First-principles data

Crystal, Space group, System, Method, Remark, Result, lab value
beta′-MoO3, P21/c, -, DFT (r2SCAN), doubtful, m_h* (harmonic average over directions) 3.189 m_0, -
AlSnIr2Fe2Ti2, P-4m2, "ε = -3% along [110], all other strain components zero", SCAN+rVV10, -, N(E) within ~0.2 eV of E_F 0.258 states/eV per atom; spin polarization P close to the Fermi level 95.50 %; largest local spin magnetic moment μ_spin 0.884 Bohr magnetons, -
Sc8ZrP6, R-3, at 1.5 GPa, DFT (r2SCAN), -, cell volume per atom 20.2 Å3/atom, -
alpha-WO3, P4/ncc, -0.75% [001] uniaxial strain, DFT-PBEsol, -, cell volume per atom 13.6 Å3/atom, unstrained WO3 (P4/ncc): volume 13.74 Å³/atom (diffraction)
Al9PdAg5, R3, -, DFT (LDA), -, N(E) within ~0.4 eV of E_F 0.291 states/eV per atom, -
TlAlPo2, I4/mcm, +3% biaxial strain in the (001) plane, DFT (r2SCAN), -, cell volume per atom 35.5 Å3/atom, -
NaCaScF6, P3, -, DFT-PBEsol, -, cell volume per atom 11.2 Å3/atom, -
HfNi, P31m, -, N12-SX, -, N(E) within ~0.4 eV of E_F 0.568 states/eV per atom, -
Mn5WSc4, P4/mmm, "AFM, alternating (110) planes", DFT-PBEsol, -, magnetization M 0.00 μ_B/atom, -
C10H12Br2CuN4O2, P-1, at 4 GPa, r2SCAN+D3(BJ), without LO-TO splitting, ω_max(Γ) 3249 1/cm, -
C12H16Cl2AuN4O2, P-1, external pressure of 8 GPa, rVV10, -, computed energy gap 0.00 eV, -
Cu4CaP2, P42/mnm, -, hybrid DFT (HSE06), -, computed energy gap 0.00 eV, -
TaHfTeSSe2, C2/m, -0.8% isotropic strain within the (010) plane, DFT (LDA), -, computed energy gap 0.00 eV, -
Bi8Al3Ga5, R3m, -, DFT (r2SCAN), -, mass density 6.789 g/cm3; mean nearest-neighbour (NN) spacing 2.751 Å; a-axis lattice constant 4.505 Å; c-axis length 87.71 Å; mean Bi-site bond distance (CN = 4) 2.753 Å, -
Mn4V3Si, R-3m, -2% [1-100] uniaxial strain, DFT-PBEsol, -, N(E) within ~0.2 eV of E_F 0.599 states/eV per atom; spin polarization P close to the Fermi level -38.50 %; largest local spin magnetic moment μ_spin 0.503 Bohr magnetons; total energy per atom referenced to zero strain 4.851 meV/atom; stress along the uniaxial loading direction (positive for tension) -6.920 GPa, -
Al4In2YNd, P4/mmm, -, DFT (r2SCAN), -, enthalpy of formation -0.42 eV/atom, -
TiY3N, Pm-3m, -, DFT (LDA), doubtful, magnetization M 0.33 μ_B/atom, -
In2Ga2AsSb3, R-3m, -0.75% uniaxial strain along [0001], hybrid DFT (HSE06), doubtful, N(E) within ~0.2 eV of E_F 0.436 states/eV per atom, -
Ni3Rh4, Cm, -, optPBE-vdW, doubtful: it includes the strain energy of another functional's geometry, enthalpy of formation 0.04 eV/atom, -
Ga2Pu, P6/mmm, +2.25% isotropic strain within the (11-20) plane, DFT-PBEsol, -, magnetization M 1.86 μ_B/atom, -
BiSb3S2Se2Te2, Pm, -, HSE06+D3, -, computed minimum direct energy gap 0.736 eV, -
NiPt7, I4/mmm, -, DFT (r2SCAN), not the ground state, enthalpy of formation -0.04 eV/atom, -
Lu3Si5N9O, Pbcm, -, DFT (r2SCAN), -, enthalpy of formation -1.75 eV/atom, -
MnZnF6, P312, -, DD-RSH-CAM, -, magnetization M 0.38 μ_B/atom, "MnZnF6 (LiSbF6 type, R-3): saturation moment per atom 0.359 μB (4.2 K, magnetization vs 1/H)"
Ga3In4P3As4, R3m, external pressure of 4.5 GPa, hybrid DFT (HSE06), -, computed energy gap 1.07 eV, -
Bi2Zn2Ba, I4/mmm, +1.5% [110] uniaxial strain, DFT (r2SCAN), "doubtful: the k-mesh, or the interpolation on it, may be too coarse", total energy per atom referenced to zero strain -0.069 meV/atom; stress along the uniaxial loading direction (positive for tension) 0.022 GPa, -
SnHfCd2Cu4S8, Amm2, -0.8% [100] uniaxial strain, DFT (r2SCAN), -, total energy per atom referenced to zero strain 0.332 meV/atom; stress along the uniaxial loading direction (positive for tension) -0.566 GPa, -
NiGe2, I4/mmm, -, vdW-DF-cx, doubtful: it includes the strain energy of another functional's geometry, enthalpy of formation 0.20 eV/atom, -
Sn3GaPd2Sc3, P-6, cell parameters taken from Sc3Pd2Al3Ga, vdW-DF-C09, -, computed energy gap 0.00 eV, -
Na2H4AlO4Cl, P4/nmm, -, mBJ, -, computed energy gap 7.83 eV, -
tetragonal InTe, I4/mcm, -, SCAN, -, absorption edge at α = 10 μm⁻¹ 1.815 eV; power reflection coefficient at 589 nm 44.32 %; real refractive index (589 nm) 4.743; extinction coefficient κ (λ = 589 nm) 1.046; real refractive index (193 nm) 1.014; extinction coefficient κ (λ = 193 nm) 2.199, -
boron subarsenide (B6As), -, +2.25% [0001]/[11-20] shear strain, DFT-PBEsol, doubtful: the result may have an error that comes from the set-up or the analysis, m_h* (harmonic average over directions) 0.697 m_0, -